Crystal  Space group  Case  Method  Remark  Result  expt.
magnesium pyrovanadate  C2/c  (100) surface plane  r²SCAN  -  surface energy 0.81 J/m²  -
Ti6CO2  P-31m  -  GGA-PBEsol  -  volume 12.1 Å³ per atom  -
InGaSnO5  P2/m  start: r²SCAN  GW (G₀W₀@r2SCAN)  -  theoretical band gap 3.88 eV  -
La7Ga16ZrO36  P1  -  HSEsol  the magnetic order is undecided  largest atomic moment 0.07 μB; magnetisation 0.02 T  -
Ba2CoF6  Cmce  -  r²SCAN  -  shear modulus 30 GPa; Young's modulus 78 GPa  -
Pb4SnTe5  R-3m  -  r2SCAN+rVV10  -  bulk modulus 45 GPa  -
Ce5Si3  I4/mcm  -  r²SCAN  -  net magnetic moment 0.86 μB per atom  -
tetragonal strontium stannate  I4/mcm  (001) surface plane  r2SCAN+rVV10  from the mean of two faces 1.5 eV apart; about 1.7 eV more on a face of like energy; the crystal distorts in a learned potential  semilocal electron affinity 2.62 eV; semilocal ionisation energy 5.26 eV  SrSnO3 (Pnma): ionisation energy 8.024 eV (film, 11 nm, in situ UPS)
LiCeCu2P2  P-3m1  -  r²SCAN  -  formation energy -0.90 eV per atom  -
CdBeS2  I-42d  -  the study of doping limits (r2SCAN+rVV10, against HSE06's band edges)  -  p-type doping limit above the valence-band top -0.20 eV; n-type doping limit below the conduction-band bottom 0.47 eV  -
Ba8HfZr7O24  I4/mmm  -  r²SCAN  -  energy of a vacancy of O in a face 5.97 eV  -
Ti8CN4  P-4m2  -  r²SCAN  -  formation energy -1.44 eV per atom  -
Ba2MgCu2  R-3m  -  r²SCAN  -  density 4.11 g/cm³; cohesive energy 2.73 eV/atom; states at Fermi level 0.82 per eV per atom  -
Li4Pr3Ge4  Immm  (121) surface plane  RPBE  -  adsorption energy of H by RPBE -0.32 eV; adsorption energy of OH by RPBE -1.67 eV; adsorption energy of H less that of OH by RPBE 1.35 eV  -
HgGa4As4Se  R3m  -  HSE  -  theoretical band gap 0.90 eV  -
Ba4Cu  C2/m  -  r2SCAN+rVV10  the magnetic order is undecided  largest atomic moment 0.11 μB; magnetisation 0.01 T; size of the spin polarisation at Fermi level 0.00 %  -